Computed values

silicon(IV) oxide in No. 5, Ga_Si (site 3 of 4), dopant: Ga, 12.5% by HSE06@PBE → theoretical maximum gap around the Fermi energy 6.133 eV, theoretical energy gap between occupied and unoccupied states 0.532 eV, total spin magnetic moment of the cell 1 Bohr magnetons, maximum atom-resolved spin moment 0.154 Bohr magnetons; vs experiment: undoped SiO2 (quartz, P3121): band gap = 9.0 eV (approximate)
NbAlMg2O6 in No. 146 by PBE0@PBE → theoretical maximum gap around the Fermi energy 6.739 eV, theoretical energy gap between occupied and unoccupied states 6.739 eV
B2NP in No. 160, Ge_B (next to 1 N), 1 of 26 replaced by LDA → theoretical maximum gap around the Fermi energy 0.230 eV, theoretical energy gap between occupied and unoccupied states 0.000 eV
Cu2ZnSnSe4 in I-42m, S substituting for Se, 1 in 16 by PBE → theoretical maximum gap around the Fermi energy 0.220 eV, theoretical energy gap between occupied and unoccupied states 0.000 eV; vs experiment: undoped Cu2ZnSnSe4 (tetragonal, I-4): band gap = 1.0 eV
ZnMgNa2As2 in No. 115, Ag_Zn, -2% (001) epitaxial strain, dopant fraction 1/4 by LDA → theoretical maximum gap around the Fermi energy 0.488 eV, theoretical energy gap between occupied and unoccupied states 0.000 eV
PbSbS2Br in No. 12 by PBE+D3 → theoretical maximum gap around the Fermi energy 1.152 eV, theoretical energy gap between occupied and unoccupied states 1.152 eV
AlGaO3 in No. 9, Ga_i×, simulation box of 30 atoms by PBEsol → theoretical maximum gap around the Fermi energy 2.158 eV, theoretical energy gap between occupied and unoccupied states 0.000 eV; vs experiment: AlGaO3 (alloy, R-3c): band gap = 6.45 eV (film, XPS energy-loss onset)
ordered Mg0.25Zn0.75O in No. 38 by PBE → theoretical maximum gap around the Fermi energy 1.408 eV, theoretical energy gap between occupied and unoccupied states 1.408 eV; vs experiment: Mg0.25Zn0.75O (alloy, P63mc): band gap = 3.83 eV (film, optical absorption)
Zn2CdMgS4 in No. 38 by HSE06@PBE → theoretical maximum gap around the Fermi energy 2.988 eV, theoretical energy gap between occupied and unoccupied states 2.988 eV
MgZn5O6 in R3, neutral O vacancy (site 3 of 4), 24-atom cell by PBE0@PBE → theoretical maximum gap around the Fermi energy 2.956 eV, theoretical energy gap between occupied and unoccupied states 2.956 eV
magnesium metagermanate in No. 155, Ge_Mg×, simulation box of 40 atoms by HSE06@PBE → theoretical maximum gap around the Fermi energy 2.955 eV, theoretical energy gap between occupied and unoccupied states 1.791 eV; vs experiment: undoped MgGeO3 (Pbca): optical gap = 5.68 eV (polycrystal, 295 K, diffuse reflectance)
hexagonal gallium monophosphide, Zn_Ga, dopant: Zn, 25% by PBEsol → theoretical maximum gap around the Fermi energy 0.847 eV, theoretical energy gap between occupied and unoccupied states 0.000 eV; vs experiment: GaP (wurtzite, P63mc): band gap = 2.13 eV (nanostructure, 4 K)
HfSiC2 in No. 160, C_i×, 28-atom supercell, +2.25% in-plane biaxial strain, (0001)-oriented in the ordered crystal's frame by LDA → theoretical maximum gap around the Fermi energy 0.249 eV, theoretical energy gap between occupied and unoccupied states 0.082 eV
mercury(II) selenide in No. 154 by r2SCAN+D3(BJ) → theoretical maximum gap around the Fermi energy 1.149 eV, theoretical energy gap between occupied and unoccupied states 1.149 eV; vs experiment: HgSe (F-43m): band gap = 0.0 eV (zero-gap material)
alpha-PbO2-type magnesium dihydride by HSE06 → theoretical maximum gap around the Fermi energy 4.797 eV, theoretical energy gap between occupied and unoccupied states 4.797 eV
ZnK4PAs in No. 160, P_As×, simulation box of 28 atoms by HSE06@PBE → theoretical maximum gap around the Fermi energy 1.473 eV, theoretical energy gap between occupied and unoccupied states 1.473 eV
ordered Ga0.6Al0.4As in No. 8, Si_As (site 4 of 5), 1 of 15 replaced by LDA → theoretical maximum gap around the Fermi energy 0.307 eV, theoretical energy gap between occupied and unoccupied states 0.000 eV; vs experiment: Ga0.6Al0.4As (alloy, F-43m): band gap = 1.92 eV (film, 296 K, band-edge photoluminescence peak energy, composition by AES)
HgCdMgSe3 in No. 156, Hg_Mg×, simulation box of 24 atoms by PBE0@PBE → theoretical maximum gap around the Fermi energy 1.626 eV, theoretical energy gap between occupied and unoccupied states 1.626 eV
NbTaLu2O8 in No. 3 by HSE06@PBE → theoretical maximum gap around the Fermi energy 5.656 eV, theoretical energy gap between occupied and unoccupied states 5.656 eV
Zn2MgO3 in No. 25, S_O (site 4 of 4), 1 of 24 replaced by HSE06@PBE → theoretical maximum gap around the Fermi energy 2.953 eV, theoretical energy gap between occupied and unoccupied states 2.953 eV; vs experiment: Zn2MgO3 (alloy, P63mc): band gap = 3.99 eV (film, optical transmission)
burnt lime in No. 139, V_O×, (001)-oriented, in-plane biaxial strain of +3%, supercell size 32 atoms by HSE06@PBE → theoretical maximum gap around the Fermi energy 3.465 eV, theoretical energy gap between occupied and unoccupied states 1.670 eV; vs experiment: undoped CaO (Fm-3m): band gap = 7.03 eV
In4AsPO10 in No. 1 by HSEsol → theoretical maximum gap around the Fermi energy 2.688 eV, theoretical energy gap between occupied and unoccupied states 2.688 eV
Ni3MnF8 in No. 10 by PBEsol → theoretical maximum gap around the Fermi energy 0.559 eV, theoretical energy gap between occupied and unoccupied states 0.559 eV
ordered Ge1.5Si1.5N4 in No. 6, O_N (site 4 of 8), dopant: O, 12.5% by HSE06@PBE → theoretical maximum gap around the Fermi energy 1.303 eV, theoretical energy gap between occupied and unoccupied states 1.127 eV, total spin magnetic moment of the cell 1 Bohr magnetons, maximum atom-resolved spin moment 0.205 Bohr magnetons